Calculated properties

PET-MAD-S 1.6 (machine-learned potential) gives Al6AsSb5 in Pmm2 a volume of 28.4 Å³/atom.
AM05 predicts that Zr2PdAuCu2In2 in P-4m2 has a volume of 17.1 Å³/atom.
SG4 predicts that ordered In0.2Ga0.8P in R3m (-2% strain applied along the [0001] axis) has a volume of 20.7 Å³/atom.
rev-vdW-DF2 gives LaPdGa2Si in I4mm a volume of 19.8 Å³/atom.
r2SCAN meta-GGA predicts that ordered In0.25Ga0.25Al0.5P in Cm (under biaxial strain of -4.5% in the (001) plane) has a volume of 20.5 Å³/atom.
DFT (PBEsol) gives ordered NbAs0.125P0.875 in Cmm2 (under biaxial strain of +1.6% in the (010) plane) a volume of 16.0 Å³/atom.
rVV10 gives Ge3SeS5 in R3 a volume of 21.0 Å³/atom.
DFT (PBEsol) gives TaTi4VC3 in P3m1 a volume of 12.5 Å³/atom.
MS-PBEl predicts that CuSnSbTe in R3m has a volume of 29.9 Å³/atom.
PET-OMat-S (machine-learned potential) predicts that TaVIr2O8 in Immm (-0.5% biaxial strain in the (001) plane) has a volume of 11.2 Å³/atom.
HSE06 hybrid DFT gives Nb3Mo3AlSn in R3 a volume of 16.7 Å³/atom.
r2SCAN meta-GGA gives Ti3Co2Ga3 in P-62m a volume of 14.2 Å³/atom.
HSE06 hybrid DFT gives ZnPd2Cu in Fm-3m (under biaxial strain of -0.8% in the (110) plane) a volume of 13.6 Å³/atom.
r²SCAN+SOC predicts that TaTi3CN in Imm2 has a volume of 13.2 Å³/atom.
r2SCAN meta-GGA predicts that MoAl5 in P6322 has a volume of 15.1 Å³/atom. In experiments on it, the volume is 15.43 Å³/atom (diffraction).
PET-OMat-S (machine-learned potential) predicts that AgSbSe in Pmn21 has a volume of 25.6 Å³/atom.